Simulation summary

Within SevenNet-l3i5+D3(BJ) (machine-learned potential), LaScTa2O8 in P2 is found to have a lowest ω_opt(Γ) (< 0 if imaginary) of 52.85 cm⁻¹.

Within PBEsol, half-Heusler YNiBi in F-43m (-3% biaxial strain in the (001) plane) is found to have a lowest ω_opt(Γ) (< 0 if imaginary) of 147.6 cm⁻¹.

Within RPBE, LiCaPb2 in F-43m is found to have a lowest ω_opt(Γ) (< 0 if imaginary) of 59.25 cm⁻¹.

Within PBE, PtNiCu6 in P4/mmm is found to have a lowest ω_opt(Γ) (< 0 if imaginary) of 99.29 cm⁻¹.

Within PBE, w-BN in P63mc (+2% biaxial strain in the (10-10) plane, other dimensions held) is found to have a lowest ω_opt(Γ) (< 0 if imaginary) of 465.8 cm⁻¹.

Within PET-OMAD-S (machine-learned potential), Zn4SeTe3 in R3m is found to have a lowest ω_opt(Γ) (< 0 if imaginary) of 34.20 cm⁻¹.

Within SevenNet-0 (machine-learned potential), HgZnSTe in P3m1 (at 4.5 GPa) is found to have a lowest ω_opt(Γ) (< 0 if imaginary) of 22.92 cm⁻¹.

Within PBEsol, L12 NbRu3 in Pm-3m is found to have a lowest ω_opt(Γ) (< 0 if imaginary) of 142.5 cm⁻¹.

GaInAlN3 in P4mm was studied in PET-OMat-S (machine-learned potential), where its lowest ω_opt(Γ) (< 0 if imaginary) equals 66.65 cm⁻¹.

Within PBE, γ-Ge3N4 in Fd-3m is found to have a lowest ω_opt(Γ) (< 0 if imaginary) of 142.7 cm⁻¹, an ε∞ (isotropic average) of 7.063, a direction-averaged n(0) of 2.658 and an optical birefringence (extraordinary minus ordinary) of 0.000. Measurements on it find a refractive index of 2.4 (Brillouin scattering combined with laser ultrasonics).

Sb2TiScO6 in Pmm2 was studied in PET-OMat-S (machine-learned potential), where its lowest ω_opt(Γ) (< 0 if imaginary) equals -118.0 cm⁻¹.

Within PBE, ZrVSi2 in Pmmm (on the lattice of TiVSi2) is found to have a lowest ω_opt(Γ) (< 0 if imaginary) of -86.49 cm⁻¹.

2H-AgInO2 in P63/mmc (-2% biaxial strain in the (0001) plane) was studied in PET-OMAD-S+D3(BJ) (machine-learned potential), where its lowest ω_opt(Γ) (< 0 if imaginary) equals 22.27 cm⁻¹.

Within PBEsol, Mg2HfTiO6 in P4/mmm is found to have a lowest ω_opt(Γ) (< 0 if imaginary) of -282.1 cm⁻¹.

L12 PdFe3 in Pm-3m was studied in MACE-MPA-0 (machine-learned potential), where its lowest ω_opt(Γ) (< 0 if imaginary) equals 125.5 cm⁻¹.

ZrWC2 in P-6m2 was studied in SevenNet-0 (machine-learned potential), where its lowest ω_opt(Γ) (< 0 if imaginary) equals 102.4 cm⁻¹.

Within EAM (force field), MoWNi in P3m1 is found to have a lowest ω_opt(Γ) (< 0 if imaginary) of 73.58 cm⁻¹.

Ti2CO2 in I-4m2 (+2% uniaxial strain along [100]) was studied in PET-MAD-S 1.6 (machine-learned potential), where its lowest ω_opt(Γ) (< 0 if imaginary) equals 164.8 cm⁻¹.

Within PET-MAD-S 1.6 (machine-learned potential), CdPbP2 in R3m is found to have a lowest ω_opt(Γ) (< 0 if imaginary) of 40.94 cm⁻¹.

Sb in I41/amd was studied in PBE, where its lowest ω_opt(Γ) (< 0 if imaginary) equals 59.95 cm⁻¹.

Within PET-OMAD-S (machine-learned potential), NbC in P63/mmc is found to have a lowest ω_opt(Γ) (< 0 if imaginary) of 144.2 cm⁻¹.

Within PET-MAD-S 1.6 (machine-learned potential), CaCd4La in F-43m is found to have a lowest ω_opt(Γ) (< 0 if imaginary) of 69.29 cm⁻¹.

PdTe2 in P-3m1 was studied in MACE-MPA-0 (machine-learned potential), where its lowest ω_opt(Γ) (< 0 if imaginary) equals 63.95 cm⁻¹.

Within LDA, Sc2GaN3 in P-3m1 is found to have a lowest ω_opt(Γ) (< 0 if imaginary) of 117.3 cm⁻¹.